| crystal | symmetry | case | functional | remark | result | observed |
|---|---|---|---|---|---|---|
| Cu2ZnSnSe2S2 | Cmm2, #35 | - | rev-vdW-DF2 | - | atomic volume 22 A^3/atom | - |
| FeSi-type MnSi | - | - | MGGAC | - | net magnetic moment μ 1.0 μB/atom | saturation moment per atom 0.2 μB (magnetization measurement) |
| ordered Si0.5Sn0.5 | Cm, #8 | - | GFN1-xTB (tight binding) | - | atomic volume 27 A^3/atom | - |
| beta-WP2 | - | -1% equibiaxial strain in (001) | PBEsol | without LO-TO splitting | highest phonon wavenumber at q = 0 (without LO–TO splitting) 544 cm^-1 | unstrained WP2 (Cmc21): highest zone-centre phonon 550 cm⁻¹ (single crystal, Raman scattering) |